Within PET-OMAD-S (machine-learned potential), Sc<sub>2</sub>Au<sub>2</sub>Zn<sub>3</sub> (C2/m, no. 12) (biaxial ε<sub>∥</sub> = -1.2%, (100) plane) is found to have a volume of 17 Å3/atom. AlInSi<sub>2</sub>Te<sub>6</sub> (P312, no. 149) was studied in r2SCAN+D3(BJ), where its volume equals 30 Å3/atom. Measurements on unstrained Zr3Au (Pm-3n) find a volume of 20.64 Å³/atom (diffraction). Within DFT (r2SCAN), A15 Zr<sub>3</sub>Au (biaxial ε<sub>∥</sub> = +3%, (111) plane) is found to have a volume of 21 Å3/atom. GaAl<sub>2</sub>P<sub>3</sub> (P3m1, no. 156) was studied in SevenNet-l3i5 (machine-learned potential), where its volume equals 21 Å3/atom.